Calculated properties

| Compound | Symmetry | measured | Method | Remark | Polycrystalline longitudinal sound velocity [km/s] | Transverse wave speed c<sub>T</sub> in a polycrystalline solid [km/s] | Debye temperature (elastic) [K] |
|---|---|---|---|---|---|---|---|
| cubic perovskite BaPbO<sub>3</sub> | - | BaPbO3 (phase not stated): Debye temperature = 166 K (oxygen-deficient, n-type) | PET-OMat-S (machine-learned potential) | - | 4.817 | 2.803 | 363.8 |
| cubic V | Im-3m, No. 229 | longitudinal speed of sound = 6025 m/s (polycrystal), transverse speed of sound = 2.8 km/s (isotropic average of ultrasonic elastic constants of Katahara et al.), Debye temperature = 399 K (0 K, from elastic constants) | CHGNet 0.3.0 (machine-learned potential) | - | 5.967 | 2.735 | 385.8 |
| LiHgP | F-43m | - | PBE | doubtful | 3.704 | 2.120 | 260.7 |
| NbP | Fm-3m | - | SevenNet-l3i5 (machine-learned potential) | - | 5.668 | 2.462 | 326.0 |
| cubic CsH | Pm-3m, No. 221 | - | SevenNet-0 (machine-learned potential) | - | 2.726 | 1.265 | 138.9 |
| cubic NaBaZrTaO<sub>6</sub> | F-43m, No. 216 | - | SevenNet-l3i5 (machine-learned potential) | - | 6.637 | 3.618 | 497.5 |
| elpasolite Cs<sub>2</sub>NaYCl<sub>6</sub> | - | - | PET-OMat-S+D3(BJ) (machine-learned potential) | - | 3.304 | 1.849 | 195.4 |
| cubic KRu<sub>2</sub>S<sub>6</sub> | Fd-3m, No. 227 | - | MACE-MPA-0 (machine-learned potential) | - | 3.729 | 1.107 | 133.6 |